First-principles data

Calculations on Rb4Np3HfS8 in R-3m, No. 166 with r2SCAN+rVV10 yield a net moment of 0.0 μB/atom. Calculations on BaLaAg2 in P4/mmm, No. 123 with DFT (r2SCAN) yield a plasma frequency of 3.95 eV, a rms Fermi velocity of 4.02 ×10⁵ m/s, a resistivity times mean free path of 13.6 ×10⁻¹⁶ Ω m², a lowest plasma frequency of 3.71 eV, a highest plasma frequency of 4.07 eV and a resistivity times mean free path along best axis of 13.0 ×10⁻¹⁶ Ω m². With r2SCAN+U, we obtain for Ag2CoF6 in P4_2/mnm, No. 136 a states at the Fermi level of 0.40 per eV per atom. With r2SCAN+rVV10, we obtain for Cs2KAmBr6 in Fm-3m, No. 225 a site moments (Am) of 5.82 μB. Calculations on Cs2PoOF4 in Cmcm with DFT (r2SCAN) yield an energy above hull of 9 meV/atom, a cohesive energy of 3.69 eV/atom, a density of 5.16 g/cm³ and a formation energy with spin-orbit coupling of -2.377 eV/atom. Calculations on BaCuGaGe2 in I-4m2 with DFT (r2SCAN) yield an energy of formation of -0.4 eV/atom. With r2SCAN+rVV10, we obtain for Tl2SrSe2 in R-3m, No. 166 a mean Bader charge (Tl) of 0.44 e, a mean Bader charge (Sr) of 1.49 e and a mean Bader charge (Se) of -1.18 e. Calculations on WIr in P4/mmm, No. 123 with DFT (r2SCAN) yield a permittivity at 633 nm (ε1) of 3.5 and a permittivity at 633 nm (ε2) of 29. With DFT (r2SCAN), we obtain for Ti4GeC2 in Cmcm, No. 63 a nearest neighbours (Ti–C) of 2.11 Å and a nearest neighbours (Ti–Ge) of 2.55 Å. Calculations on Sc2CuGa in Fm-3m with DFT (r2SCAN) yield a bulk modulus of 92 GPa. With DFT (r2SCAN), we obtain for Ag9ZnIn2 in P4/mmm, No. 123 an elastic constant (C11) of 110 GPa, an elastic constant (C12) of 88.2 GPa, an elastic constant (C13) of 89.6 GPa, an elastic constant (C33) of 106 GPa, an elastic constant (C44) of 44.6 GPa and an elastic constant (C66) of 38.5 GPa. With r2SCAN+rVV10, we obtain for Sr2YHfAs4 in P2/m, No. 10 a states at Fermi level with spin-orbit coupling of 0.34 per eV per atom. With DFT (r2SCAN), we obtain for Zr2PtGe in P21/m an electrons per atom (filled shells, Zr 4d) of 3.0, a band centre from the Fermi level (filled shells, Zr 4d) of -2.23 eV, an electrons per atom (filled shells, Pt 5d) of 8.8, a band centre from the Fermi level (filled shells, Pt 5d) of -4.18 eV, an electrons per atom (filled shells, Ge 4s) of 1.4 and a band centre from the Fermi level (filled shells, Ge 4s) of -8.98 eV. With DFT (r2SCAN), we obtain for Ti2ReHg in P4/mmm, No. 123 a field gradient Vzz (Ti) of 0.57 ×10²¹ V/m², a field gradient's asymmetry (Ti) of 0.00, a quadrupole coupling size (Ti) of 3.38 MHz, a highest NQR line (Ti) of 0.724 MHz, a field gradient Vzz (Re) of 25.4 ×10²¹ V/m² and a field gradient's asymmetry (Re) of 0.00. Calculations on C16H16N2O5S in P2_1, No. 4 with r2SCAN + SOC yield a valence spin splitting of 0.00 meV and a conduction spin splitting of 0.00 meV. Calculations on CaCuSn2 in P21/m with DFT (r2SCAN) yield a wavelength (dip in reflectance) of 470 nm and a reflectance (dip in reflectance) of 49 %. Calculations on Cs2Cu3PaCl12 in R-3m, No. 166 with r2SCAN+U+rVV10 yield a volume of 31 Å³/atom. Calculations on Li2AgNp3S8 in R3m, No. 160 with DFT (r2SCAN) yield an electron density of states mass of 4.2 m_e, an effective density of conduction states at 300 K of 2.2e+20 per cm³, a distance to the next conduction band of its spin of 0.15 eV, a distance to the conduction bottom of the other spin of 1.10 eV, a hole mass of 2.8 m_e and a hole density of states mass of 2.3 m_e. With r2SCAN+U, we obtain for Rb2MnO4 in Pnma an elastic constant (C11) of 54.6 GPa, an elastic constant (C12) of 19.7 GPa, an elastic constant (C13) of 18.3 GPa, an elastic constant (C22) of 46.7 GPa, an elastic constant (C23) of 16.7 GPa and an elastic constant (C33) of 46.9 GPa. Calculations on LaMgMnGe2 in I-4m2, No. 119 with DFT (r2SCAN) yield a unscreened plasma energy of free electrons of 3.19 eV, a least unscreened plasma energy over polarisations of 2.84 eV, a lowest plasmon of 14.22 eV, a sunlight absorbed by an opaque piece of 50 %, a daylight through a 10 nm film of 26 % and a width of hyperbolic range of 0.00 eV. With DFT (r2SCAN), we obtain for Sc7Ru3 in C2/m, No. 12 a reflectance (450 nm) of 55 %, a reflectance (550 nm) of 57 %, a reflectance (633 nm) of 57 % and a reflectance (650 nm) of 57 %. Calculations on Na3Mn2InS6 in P-1, No. 2 with hybrid DFT (HSE06) yield a computed band gap of 1.6 eV. Calculations on Mg3Ag4Ga2 in C2/m, No. 12 with DFT (r2SCAN) yield a width of hyperbolic range of 0.00 eV and a mean interband ε2 from 800 to 2500 nm of 45. Calculations on Pd2MnSn in Fm-3m with DFT (r2SCAN) yield a states at the Fermi level of 0.38 per eV per atom. With DFT (r2SCAN), we obtain for Ti2Pd3Ag in P4/mmm, No. 123 a width of hyperbolic range of 0.00 eV and a mean interband ε2 from 800 to 2500 nm of 40. With r2SCAN+U, we obtain for K2MnU3O11 in R-3c, No. 167 an electrons per atom (filled shells, U 5f) of 2.4, a band centre from the valence band top (filled shells, U 5f) of -2.40 eV, an electrons per atom (filled shells, O 2p) of 4.6 and a band centre from the valence band top (filled shells, O 2p) of -2.77 eV. With DFT (r2SCAN), we obtain for NbRu6Al5 in Cmmm, No. 65 an absorption of a small sphere in water (400 to 700 nm) of 9.8 μm²/μm³ and an absorption of a small sphere in water (700 to 1350 nm) of 11 μm²/μm³. Calculations on Ba3BiO3Cl3 in Pnma with r2SCAN+rVV10 yield a volume of 25 Å³/atom. Measurements on Ba3BiO3Cl3 (Pnma) find a volume of 25.55 Å³/atom (diffraction). With DFT (r2SCAN), we obtain for Sc3Zr3RuTe2 in P-62m, No. 189 an absorption of a small sphere in water (400 to 700 nm) of 16 μm²/μm³ and an absorption of a small sphere in water (700 to 1350 nm) of 4.4 μm²/μm³. Calculations on LaNi2SnAs in P4/nmm, No. 129 with DFT (r2SCAN) yield a unscreened plasma energy of free electrons of 3.82 eV, a least unscreened plasma energy over polarisations of 2.67 eV, a lowest plasmon of 14.55 eV, a plasmonic quality −ε1/ε2 at 633 nm of 0.07, a sunlight absorbed by an opaque piece of 45 % and a daylight through a 10 nm film of 33 %. With DFT (r2SCAN), we obtain for NbAl2 in Cmcm, No. 63 a plasma frequency of 4.07 eV, a rms Fermi velocity of 5.91 ×10⁵ m/s, a resistivity times mean free path of 18.7 ×10⁻¹⁶ Ω m², a lowest plasma frequency of 3.27 eV, a highest plasma frequency of 5.26 eV and a resistivity times mean free path along best axis of 11.3 ×10⁻¹⁶ Ω m². With DFT (r2SCAN), we obtain for Sc3RuRh2Ga3 in P-62m, No. 189 a permittivity at 633 nm (ε1) of 5.0 and a permittivity at 633 nm (ε2) of 14.